orthorhombic PdRhWV (Pmmm) / HSE06 (remark: without LO-TO splitting) / maximum zone-center phonon frequency (no LO-TO splitting) 256 cm⁻¹
rhombohedral zinc hexafluorozirconate (R3̄), +1.6% uniaxial strain along [0001] / PBEsol (remark: without LO-TO splitting) / maximum zone-center phonon frequency (no LO-TO splitting) 650 cm⁻¹
cubic Cu₄TiLi (F4̄3m), on the lattice of LiZrCu4 / PBEsol (remark: without LO-TO splitting) / maximum zone-center phonon frequency (no LO-TO splitting) 335 cm⁻¹
tetragonal Zn₃BeTe₄ (P4̄m2), +2.4% biaxial strain in the (100) plane / r2SCAN (remark: without LO-TO splitting) / maximum zone-center phonon frequency (no LO-TO splitting) 442 cm⁻¹
tetragonal BiCs₂OF₅ (I4mm) / PBEsol (remark: without LO-TO splitting) / maximum zone-center phonon frequency (no LO-TO splitting) 671 cm⁻¹
hcp ruthenium (P6₃/mmc) / vdW-DF3-opt2 (remark: without LO-TO splitting) / maximum zone-center phonon frequency (no LO-TO splitting) 261 cm⁻¹
cubic Rh₂HfSc (Fm3̄m) / HSE06 (remark: without LO-TO splitting) / maximum zone-center phonon frequency (no LO-TO splitting) 240 cm⁻¹
cubic magnesium telluride (F4̄3m), +1.6% biaxial strain in the (001) plane / PBEsol (remark: without LO-TO splitting) / maximum zone-center phonon frequency (no LO-TO splitting) 238 cm⁻¹ [experimental value: unstrained MgTe (phase not stated): zone-centre TO phonon 235 cm⁻¹ (300 K, Raman spectroscopy)]
rhombohedral Ga₂In₃As₄Sb (R3m) / PBEsol (remark: without LO-TO splitting) / maximum zone-center phonon frequency (no LO-TO splitting) 251 cm⁻¹
HfRhAs (F-43m), on the lattice of TiRhAs / PBEsol (remark: without LO-TO splitting) / maximum zone-center phonon frequency (no LO-TO splitting) 258 cm⁻¹
4H-zinc sulphide (P6₃mc) / PBEsol (remark: without LO-TO splitting) / maximum zone-center phonon frequency (no LO-TO splitting) 338 cm⁻¹ [experimental value: ZnS (F-43m): highest zone-centre phonon 277 cm⁻¹ (Raman scattering at room temperature)]
orthorhombic magnesium sulfide (Pmmn) / r2SCAN (remark: without LO-TO splitting) / maximum zone-center phonon frequency (no LO-TO splitting) 428 cm⁻¹ [experimental value: MgS (Fm-3m): highest zone-centre phonon 240 cm⁻¹ (infrared spectroscopy)]
In4Ga2Sb3As3 (P3m1) / PBEsol (remark: without LO-TO splitting) / maximum zone-center phonon frequency (no LO-TO splitting) 219 cm⁻¹
trigonal MnLaAsO₆ (P312) / PBEsol (remark: without LO-TO splitting) / maximum zone-center phonon frequency (no LO-TO splitting) 707 cm⁻¹
tetragonal Al₂In₂CaBaTe₈ (P422), -3% biaxial strain in the (001) plane, other dimensions held / PBEsol (remark: without LO-TO splitting) / maximum zone-center phonon frequency (no LO-TO splitting) 317 cm⁻¹
cubic BTaO₄ (F4̄3m) / LDA+U (remark: without LO-TO splitting) / maximum zone-center phonon frequency (no LO-TO splitting) 1187 cm⁻¹
cubic MnSnBa₂O₆ (Fm3̄m) / HSE06 (remark: not the ground state; without LO-TO splitting) / maximum zone-center phonon frequency (no LO-TO splitting) 742 cm⁻¹
1T-tantalum ditelluride (P3̄m1) / LDA (remark: without LO-TO splitting) / maximum zone-center phonon frequency (no LO-TO splitting) 218 cm⁻¹
orthorhombic ordered Cd₀.₅Zn₀.₅Te (Pmm2), -2% biaxial strain in the (001) plane / PBEsol (remark: without LO-TO splitting) / maximum zone-center phonon frequency (no LO-TO splitting) 195 cm⁻¹
trigonal silicon carbide (P3m1) / PET-OMat-S (machine-learned potential) (remark: without LO-TO splitting) / maximum zone-center phonon frequency (no LO-TO splitting) 922 cm⁻¹ [experimental value: SiC (3-layer polytype, F-43m): highest zone-centre phonon 795 cm⁻¹ (Raman)]
tetragonal TaSi (I4₁md), on the lattice of TaAs / PET-OMat-S (machine-learned potential) (remark: without LO-TO splitting) / maximum zone-center phonon frequency (no LO-TO splitting) 345 cm⁻¹
CaZn3SSe3 (P3m1) / PET-MAD-S 1.6 (machine-learned potential) (remark: without LO-TO splitting) / maximum zone-center phonon frequency (no LO-TO splitting) 320 cm⁻¹
tetragonal ordered Sn₀.₃Si₀.₇ (I4̄m2) / r2SCAN (remark: without LO-TO splitting) / maximum zone-center phonon frequency (no LO-TO splitting) 466 cm⁻¹
tetragonal cadmium chloride (P4₂/mnm) / PBEsol (remark: without LO-TO splitting) / maximum zone-center phonon frequency (no LO-TO splitting) 280 cm⁻¹
rhombohedral Ga₂InBP₄ (R3m) / MACE-MPA-0 (machine-learned potential) (remark: without LO-TO splitting) / maximum zone-center phonon frequency (no LO-TO splitting) 577 cm⁻¹
BaNiO3 (P63mc), -3% uniaxial strain along [11-20] / r2SCAN (remark: doubtful; without LO-TO splitting) / maximum zone-center phonon frequency (no LO-TO splitting) 652 cm⁻¹
TaV3In2C2 (P3m1) / PBEsol (remark: without LO-TO splitting) / maximum zone-center phonon frequency (no LO-TO splitting) 693 cm⁻¹
vanadium aluminum carbide MAX phase / PET-MAD-S 1.6 (machine-learned potential) (remark: without LO-TO splitting) / maximum zone-center phonon frequency (no LO-TO splitting) 699 cm⁻¹
monoclinic MgCdSSe (Cm) / PET-OMat-S (machine-learned potential) (remark: without LO-TO splitting) / maximum zone-center phonon frequency (no LO-TO splitting) 309 cm⁻¹
monoclinic ThCaBr₆ (C2/m) / HSE06+D3(BJ) (remark: without LO-TO splitting) / maximum zone-center phonon frequency (no LO-TO splitting) 229 cm⁻¹
hexagonal Al₂CuNi (P6̄m2) / EAM (force field) (remark: doubtful: it relaxed to a cell whose proportions differ from the given one's by over 8%; without LO-TO splitting) / maximum zone-center phonon frequency (no LO-TO splitting) 295 cm⁻¹
cubic dicalcium germanide (Fm3̄m) / PBEsol (remark: without LO-TO splitting) / maximum zone-center phonon frequency (no LO-TO splitting) 190 cm⁻¹